DFT results

diamond cubic Si (Fd-3m) by BLYP (remark: without LO-TO splitting) => highest phonon wavenumber at q = 0 (without LO–TO splitting) 488 cm⁻¹ [experiment: highest zone-centre phonon 520 cm⁻¹ (diamond cubic, single crystal, micro-Raman)]
NiO (R-3m) by DFT-r2SCAN => computed electronic band gap 2.37 eV [experiment: band gap 3.5 eV (4 K, optical reflectivity)]
6H-SiC (P63mc) by DFT-PBEsol => electron band mass 0.49 m0 [experiment: electron mass 0.61 m_e (6H)]
trigonal ordered Ga0.75Al0.25N (#156), -0.5% biaxial strain in the (10-10) plane by BLYP+D3 => computed E_g (direct) 2.562 eV [experiment: Ga0.75Al0.25N (alloy, P63mc): band gap 3.95 eV (film, 106 nm, 300 K, spectroscopic ellipsometry)]
tetragonal ordered Mg0.25Zn0.75O (#121), +3% biaxial strain in the (001) plane by DFT-PBEsol => atomic volume 11.9 Å3/atom
alpha-quartz BeF2 (#152), +1.5% shear strain between [11-20] and [0001] by HSE06@PBE => computed E_g (direct) 10.60 eV
rhombohedral GaAl5N6 (#146) by DFT-PBEsol => electron band mass 0.28 m0
8H-ZnS, +1.5% uniaxial strain along [0001] by PET-OMAD-S (machine-learned potential) => strain energy per atom 1.601 meV/atom, applied uniaxial stress (σ > 0 for tension) 1.793 GPa